[r2SCAN] IrB (space group P63/mmc) (remark: without LO-TO splitting): top zone-centre optical mode = 639 cm-1
[PET-MAD-S 1.6+D3(BJ) (machine-learned potential)] Rb4NaH5 (space group #166) (remark: without LO-TO splitting): top zone-centre optical mode = 801 cm-1
[SevenNet-0 (machine-learned potential)] Mg2PtAl (space group #194) (remark: without LO-TO splitting): top zone-centre optical mode = 297 cm-1
[SevenNet-l3i5 (machine-learned potential)] WCr2 (space group #227) (remark: without LO-TO splitting): top zone-centre optical mode = 275 cm-1
[PBEsol] InB3P2As2 (space group Amm2) (remark: without LO-TO splitting): top zone-centre optical mode = 691 cm-1
[AM05] CaAg2Te2 (space group #164) (remark: without LO-TO splitting): top zone-centre optical mode = 175 cm-1
[HSE06] Cu3Au-type TiPt3, ε_[111] = -2%, uniaxial (remark: without LO-TO splitting): top zone-centre optical mode = 185 cm-1
[PET-OMat-S (machine-learned potential)] Na2InPS4 (space group #121) (remark: without LO-TO splitting): top zone-centre optical mode = 508 cm-1
[PBEsol] ScWN3 (space group #26) (remark: without LO-TO splitting): top zone-centre optical mode = 914 cm-1
[SOGGA] L12-ordered Ni3Co, (001)-plane biaxial strain: +1.6% (remark: without LO-TO splitting): top zone-centre optical mode = 295 cm-1
[PBEsol] beta-CuCNS (space group #186), (10-10)-plane biaxial strain: -1% (remark: without LO-TO splitting): top zone-centre optical mode = 2180 cm-1 [lab value: unstrained CuCNS (3-layer polytype, R3m): highest zone-centre phonon 2173 cm⁻¹ (powder, Raman)]
[MACE-MPA-0 (machine-learned potential)] Zr6ScGa2N3 (space group #12) (remark: without LO-TO splitting): top zone-centre optical mode = 472 cm-1